Computed values

Compound, Space group, Case, Theory, Result, observed
Ta5NbN3, Cm, -, r2SCAN, lattice parameter a 5.287 Å; length of lattice vector b 9.175 Å; cell parameter along the c axis 4.939 Å; crystal density 14.41 g/cc; mean NN distance 2.147 Å; lattice angle β of the conventional cell 90.10 deg, -
ZrMoN₂, "P6̄m2, No. 187", under biaxial strain of +3% in the (0001) plane, PBEsol, V/N 11.4 A^3/atom, -
Ti3Co3Ge2Si, P-6, +2% biaxial strain in the (0001) plane, PBEsol, out-of-plane strain ε_⊥ for the (0001) orientation -2.087 %, -
silicon diselenide (SiSe₂), "P6₃/mmc, No. 194", -, PBE+D3(BJ), crystal density 5.217 g/cc; mean NN distance 2.548 Å; lattice parameter a 3.468 Å; cell parameter along the c axis 11.37 Å; minimum Si–neighbor distance d_min 2.548 Å, SiSe2 (phase not stated): density = 3.665 g/cm³
Sc₃InN₄, "P4/mmm, No. 123", -, PBE, theoretical VBM–CBM gap 0.37 eV, -
Y₂Pt₂O₇, "Fd3̄m, No. 227", -, LDA, V/N 11.5 A^3/atom, -
Ta₂S₅, "C2/m, No. 12", -, PBE, bulk elastic modulus 28 GPa, -
CaCu5-type YCu₅, -, keeping the CaCu₅ lattice, PBEsol, theoretical VBM–CBM gap 0.00 eV, -
GaNbC₂, "P6₃mc, No. 186", -, PBEsol, C33 273.4 GPa; C44 36.20 GPa; ν (Hill average) 0.336; longitudinal acoustic velocity (polycrystalline average) 6.372 km s⁻¹; polycrystalline transverse sound velocity 3.166 km s⁻¹; Debye temperature (elastic) 446.1 K, -
ferrous oxide (FeO), "Fm3̄m, No. 225", under biaxial strain of +2% in the (001) plane, LDA, V/N 9.3 A^3/atom, "unstrained FeO (Fm-3m): volume = 10.12 Å³/atom (298 K, diffraction)"
ErNbMo₂, "P2/m, No. 10", -, r2SCAN, net magnetization 0.77 μB per atom, -
NaCl-type cesium fluoride, -, -, LDA, theoretical VBM–CBM gap 5.46 eV, band gap = 10.0 eV